Calculated properties

Calculations on Y2GaSi2 (P4/mbm) with HISS yield a calculated band-gap energy of 0.0 eV.
With AK13, we obtain for InSc2YN4 (I4/mmm) a hole effective mass mh* harmonically averaged over directions of 0.605 m0.
With r2SCAN+D3(BJ), we obtain for Ca2NaKCl2Br4 (Amm2) a direction-averaged optical dielectric constant of 2.889 and an isotropically averaged refractive index n(λ → ∞) of 1.700.
With B3LYP, we obtain for In2Al2GaSb4As (Imm2) a calculated band-gap energy of 0.9 eV.
Calculations on In2PdPtTi2 (P-6m2) with BEEF-vdW yield a heat of formation of -0.4 eV atom⁻¹.
With r2SCAN, we obtain for BaTeI (Immm) (remark: doubtful) a hole effective mass mh* harmonically averaged over directions of 1.333 m0.
Calculations on InGa4N5 (R3m) with PET-OMat-S (machine-learned potential) yield a heat of formation of -0.4 eV atom⁻¹.
With r2SCAN, we obtain for Bi2Ag2SeTe3 (C2/m) a volume of 29 Å^3/atom.
Calculations on SnNi (P6_3/mmc) with HSE06 yield a volume of 17 Å^3/atom. In experiments on SnNi (P63/mmc), the volume is 18.18 Å³/atom (diffraction).
With sX-LDA, we obtain for L12 Rh3Sc a mean density of states in a window of roughly ±0.2 eV centred on EF of 0.543 states/eV per atom and an average Fermi velocity of 6.654 10⁵ m/s.
Calculations on HgZnBeTe3 (Cc) with SCAN+rVV10 yield a hole effective mass mh* harmonically averaged over directions of 0.241 m0.
Calculations on GeBiSe3 (P-31m) with rVV10 yield a volume of 29 Å^3/atom.